DFT results

Y3TiO (Pm-3m, cubic) was studied in MS-PBEl, where its mean density of states in a window of roughly ±0.2 eV centred on E_F equals 0.895 states/eV per atom, its spin polarization P close to the Fermi level equals -17.99 % and its largest single-site spin moment (m_max) equals 1.386 μ_B.
Within PBEsol+D3(BJ), AgSn (R-3m, rhombohedral) is found to have a mean density of states in a window of roughly ±0.2 eV centred on E_F of 0.337 states/eV per atom and an average band velocity magnitude at E_F of 12.50 10⁵ m/s.
Within DFT-LDA, IrNiCu2Ag3 (Cm, monoclinic) is found to have a mean density of states in a window of roughly ±0.2 eV centred on E_F of 0.677 states/eV per atom.
Within TM, La2Pt5Si2 (P4/mmm) is found to have a mean density of states in a window of roughly ±0.2 eV centred on E_F of 0.430 states/eV per atom.
Pt5Al3 (Cmmm, orthorhombic) was studied in r²SCAN+SOC, where its mean density of states in a window of roughly ±0.2 eV centred on E_F equals 0.306 states/eV per atom.
Within DFT (PBEsol), HfCuIn (P-62m, hexagonal) ((0001) biaxial strain, ε = +1.5%) is found to have a mean density of states in a window of roughly ±0.2 eV centred on E_F of 0.443 states/eV per atom, a strain energy per atom of 3.684 meV/atom and an average in-plane stress (tensile positive) of 2.192 GPa.
Within r2SCAN meta-GGA, BaAg2Si (P6_3/mmc, hexagonal) is found to have a mean density of states in a window of roughly ±0.2 eV centred on E_F of 0.393 states/eV per atom.
Y4ZrN5 (I4/m, tetragonal) was studied in r²SCAN-L, where its mean density of states in a window of roughly ±0.2 eV centred on E_F equals 0.150 states/eV per atom.
Co2PtTiSi2 (P-4m2) (on the lattice of Co2PtNiSi2) was studied in DFT (PBEsol), where its mean density of states in a window of roughly ±0.2 eV centred on E_F equals 0.934 states/eV per atom.
TiIr (Pm-3m, cubic) (under 8 GPa) was studied in HSE06 hybrid DFT, where its mean density of states in a window of roughly ±0.2 eV centred on E_F equals 0.776 states/eV per atom.
Ni2Fe (P2/m, monoclinic) (shear strain of +3.6% between the [010] and [001] directions) was studied in r2SCAN meta-GGA, where its mean density of states in a window of roughly ±0.2 eV centred on E_F equals 0.751 states/eV per atom, its spin polarization P close to the Fermi level equals -64.70 % and its largest single-site spin moment (m_max) equals 2.936 μ_B.
Within DFT (PBEsol), Gd3S2F4 (I4/mmm, tetragonal) is found to have a mean density of states in a window of roughly ±0.2 eV centred on E_F of 2.530 states/eV per atom, a spin polarization P close to the Fermi level of -97.81 % and a largest single-site spin moment (m_max) of 6.760 μ_B.
VCrPt6 (P4/mmm, tetragonal) was studied in r²SCAN+SOC, where its mean density of states in a window of roughly ±0.2 eV centred on E_F equals 0.946 states/eV per atom, its largest single-site spin moment (m_max) equals 3.390 μ_B and its maximum on-site orbital magnetic moment (absolute value) equals 0.094 μ_B.
In experiments on Mn3Pt (Pm-3m), the ordered moment is 3 μB (for Mn, 77 K, neutron powder diffraction). Mn3Pt (Pm-3n, cubic) (uud state) was studied in BLYP, where its mean density of states in a window of roughly ±0.2 eV centred on E_F equals 1.297 states/eV per atom, its spin polarization P close to the Fermi level equals 19.19 % and its largest single-site spin moment (m_max) equals 2.292 μ_B.
Ir7Ni3 (C2/m, monoclinic) was studied in r2SCAN meta-GGA, where its mean density of states in a window of roughly ±0.2 eV centred on E_F equals 1.025 states/eV per atom, its spin polarization P close to the Fermi level equals -9.68 % and its largest single-site spin moment (m_max) equals 0.760 μ_B.
BaSr4Ca4 (I4/mmm, tetragonal) was studied in HSE06 hybrid DFT, where its mean density of states in a window of roughly ±0.2 eV centred on E_F equals 0.993 states/eV per atom.
Fe3Cu2Co2 (C2/m) (on the lattice of Ru3Cu2Co2) was studied in r2SCAN meta-GGA, where its mean density of states in a window of roughly ±0.2 eV centred on E_F equals 0.772 states/eV per atom, its spin polarization P close to the Fermi level equals -69.04 % and its largest single-site spin moment (m_max) equals 3.135 μ_B.
Y5ScAl2O2 (Amm2) was studied in SOGGA, where its mean density of states in a window of roughly ±0.2 eV centred on E_F equals 0.742 states/eV per atom.
Within OFR2, PtSn4-type IrSn4 (+1% uniaxial deformation along [001]) (remark: doubtful) is found to have a mean density of states in a window of roughly ±0.2 eV centred on E_F of 0.403 states/eV per atom.
Within r²SCAN+rVV10, CoAg2Cu2Al5 (Cm, monoclinic) is found to have a mean density of states in a window of roughly ±0.2 eV centred on E_F of 0.279 states/eV per atom.
CuNi2AuIn2 (Cmmm, orthorhombic) (+3% uniaxial deformation along [001]) was studied in DFT-LDA, where its mean density of states in a window of roughly ±0.2 eV centred on E_F equals 0.611 states/eV per atom.
SnRe2S5Te (P3m1) was studied in DFT-LDA, where its mean density of states in a window of roughly ±0.2 eV centred on E_F equals 0.629 states/eV per atom.
CdV2S6 (C2/m) (on the lattice of MnV2S6) was studied in rev-vdW-DF2 (remark: doubtful), where its mean density of states in a window of roughly ±0.2 eV centred on E_F equals 0.436 states/eV per atom.
B1 titanium monocarbide (-1% uniaxial deformation along [110]) was studied in optB88-vdW, where its mean density of states in a window of roughly ±0.2 eV centred on E_F equals 0.146 states/eV per atom.